{"formula": "Mg8PbGe3", "sg": "Pm-3m", "xc": "DFT-PBEsol", "K0 [GPa]": 49}
{"formula": "CuAu-ordered InGaSb2", "sg": "P-4m2", "xc": "DFT-PBEsol", "K0 [GPa]": 47}
{"formula": "GeSiC2", "sg": "P-4m2", "xc": "DFT-PBEsol", "K0 [GPa]": 204}
{"formula": "NaLi5Sb2", "sg": "P3m1", "xc": "DFT-PBE", "K0 [GPa]": 26}
{"formula": "GaB2P3", "sg": "P3m1", "xc": "PET-MAD-S 1.6 (machine-learned potential)", "K0 [GPa]": 126}
{"formula": "Zn4Se3S", "sg": "P-43m", "xc": "PET-OMAD-S (machine-learned potential)", "K0 [GPa]": 65}
{"formula": "MgZnSn", "sg": "F-43m", "xc": "DFT-PBEsol", "K0 [GPa]": 55}
{"formula": "beryllium tungstate", "sg": "F-43m", "xc": "DFT-PBEsol", "K0 [GPa]": 88}
{"formula": "Hf2TiN3", "sg": "I4/mmm", "xc": "DFT-PBEsol", "K0 [GPa]": 285}
{"formula": "AlCo2Ag", "sg": "P4/mmm", "xc": "MACE-MPA-0 (machine-learned potential)", "K0 [GPa]": 136}
{"formula": "KLaO2", "sg": "R-3m", "xc": "DFT-PBEsol", "K0 [GPa]": 71}
{"formula": "Li2CuPb", "sg": "F-43m", "case": "lattice parameters set to Li2CuSn values", "xc": "PET-OMat-S (machine-learned potential)", "K0 [GPa]": 62}
{"formula": "ZrWC", "sg": "P3m1", "xc": "PET-OMat-S (machine-learned potential)", "K0 [GPa]": 202}
{"formula": "C40 niobium disilicide", "xc": "PET-OMAD-S (machine-learned potential)", "K0 [GPa]": 161, "experimental value": "bulk modulus 191.5 GPa (single crystal, resonant ultrasound spectroscopy)"}
{"formula": "tantalum diphosphide", "sg": "C2/m", "xc": "DFT-PBEsol", "K0 [GPa]": 177}
{"formula": "MgBeSe2", "sg": "P3m1", "xc": "DFT-PBEsol", "K0 [GPa]": 58}
{"formula": "rock-salt BaS", "sg": "Fm-3m", "case": "-2% biaxial strain in the (001) plane", "xc": "DFT-PBEsol", "K0 [GPa]": 54, "experimental value": "unstrained BaS (Fm-3m): bulk modulus 55.6 GPa"}
{"formula": "Ge3Si", "sg": "P-4m2", "xc": "DFT-PBEsol", "K0 [GPa]": 75}
{"formula": "CdHg3S4", "sg": "P-43m", "xc": "PET-OMAD-S (machine-learned potential)", "K0 [GPa]": 59}
{"formula": "ScTiN2", "sg": "P4/mmm", "xc": "PET-OMAD-S (machine-learned potential)", "K0 [GPa]": 232}
{"formula": "MoSb", "sg": "P-6m2", "xc": "PET-OMAD-S (machine-learned potential)", "K0 [GPa]": 149}
{"formula": "zinc-blende CdS", "sg": "F-43m", "case": "at 2 GPa", "xc": "DFT-PBEsol", "K0 [GPa]": 71, "experimental value": "CdS (P63mc) at ambient pressure: bulk modulus 61.5 GPa"}
{"formula": "Ti3NbC4", "sg": "Pm-3m", "xc": "PET-OMAD-S (machine-learned potential)", "K0 [GPa]": 250}
{"formula": "SnGeO4", "sg": "I41md", "xc": "DFT-PBEsol", "K0 [GPa]": 200}